DFT results

SevenNet-0 (machine-learned potential) run on tetragonal Ag5Mn2Sb (space group I4mm, tetragonal) (remark: doubtful: it relaxed to a cell whose proportions differ from the given one's by over 8%) finished: lowest Γ-point phonon frequency excluding acoustic modes (imaginary reported as negative) = 42.01 cm⁻¹
r2SCAN run on rhombohedral Ba2LaTaO6 (space group R-3, rhombohedral) (remark: doubtful: the cell is unstable against strain in DFT) finished: c11 = 162.7 GPa, c12 = 159.6 GPa, c13 = 92.72 GPa, c33 = 180.4 GPa, c44 = -7.86 GPa
RPA@r²SCAN run on monoclinic Ga5N3As2 (space group Cm, monoclinic) finished: heat of formation = -0.3 eV/atom
r2SCAN run on orthorhombic LaLu5IrS2 (space group Amm2, orthorhombic) finished: mean density of states in a window of roughly ±0.2 eV centred on EF = 0.824 states/eV per atom
mBJ run on trigonal KIrO2 (space group P-3m1, trigonal) finished: calculated Eg (direct) = 3.022 eV
r2SCAN run on La3B2C2N2 (space group C2/m), +0.5% biaxial strain in the (100) plane finished: distance from La to its farthest first-shell neighbor = 2.889 Å, perpendicular strain ε⊥ along the (100) normal = -0.252 %
PET-OMAD-S (machine-learned potential) run on InGa4PAs4 (space group R3m) finished: lowest Γ-point phonon frequency excluding acoustic modes (imaginary reported as negative) = 34.40 cm⁻¹
MACE-MPA-0 (machine-learned potential) run on orthorhombic CsMg3CdBi3 (space group Pmm2, orthorhombic) finished: mean atomic volume = 35 A^3/atom
r2SCAN run on orthorhombic BaMg5Au2 (space group Immm, orthorhombic) finished: heat of formation = -0.5 eV/atom
BLYP run on Mg4Sn2S3Se3 (space group Cm) finished: conduction-band effective mass = 0.31 m_e
r2SCAN run on rhombohedral YNi4Ga2Al (space group R-3m, rhombohedral) finished: heat of formation = -0.5 eV/atom
AM05 run on tetragonal CaC2 (calcium carbide) (space group I4/mmm, tetragonal) finished: mean atomic volume = 16 A^3/atom [observed: CaC2 (P-1): volume = 16.32 Å³/atom (diffraction)]
WC run on cubic Fe6PtPd (space group Fm-3m, cubic), +1.5% axial strain in the [001] direction finished: magnetic moment per atom = 2.1 Bohr magnetons per atom
PBEsol run on tetragonal Sr2RhPt3Si4 (space group P-4m2, tetragonal) finished: lowest Γ-point phonon frequency excluding acoustic modes (imaginary reported as negative) = 71.51 cm⁻¹
PET-OMat-S (machine-learned potential) run on trigonal In6P4AsSb (space group P3m1, trigonal), under an applied pressure of 3 GPa finished: mean atomic volume = 27 A^3/atom
r2SCAN run on monoclinic Cr3Te2Se2 (space group C2/m, monoclinic), non-spin-polarized finished: cell parameter a = 13.65 Å, unit-cell edge length b = 3.426 Å, c lattice constant = 6.290 Å, volumetric mass density = 7.281 g/cm^3, average nearest-neighbour interatomic distance = 2.435 Å